We ran SevenNet-0+D3(BJ) (machine-learned potential) on Gd2S3-type Sc2O3 (Pnma) and found that its volume per atom is 10.2 Å³/atom. When Sc2O3 (Ia-3) is measured, the volume is 11.92 Å³/atom (diffraction). We ran r2SCAN on CuHgAs (P6_3mc) and found that its volume per atom is 21.6 Å³/atom. When CoCuAl (I4mm) (-3.6% uniaxial strain along [110]) is calculated with BEEF-vdW, the volume per atom is 12.0 Å³/atom. We ran SG4 on Hf3TiC2N2 (P-6m2) and found that its volume per atom is 11.3 Å³/atom. We ran PBEsol on Cd4HgSeTe4 (I-4) and found that its volume per atom is 32.9 Å³/atom. When ordered Si0.5Sn0.5 (Pnnm) is calculated with PET-OMAD-S (machine-learned potential), the volume per atom is 26.7 Å³/atom. We ran PBEsol on Al2BiSe (R-3m) and found that its volume per atom is 22.5 Å³/atom. When Al4Se3S (Cm) is calculated with r2SCAN+D3(BJ), the volume per atom is 24.1 Å³/atom.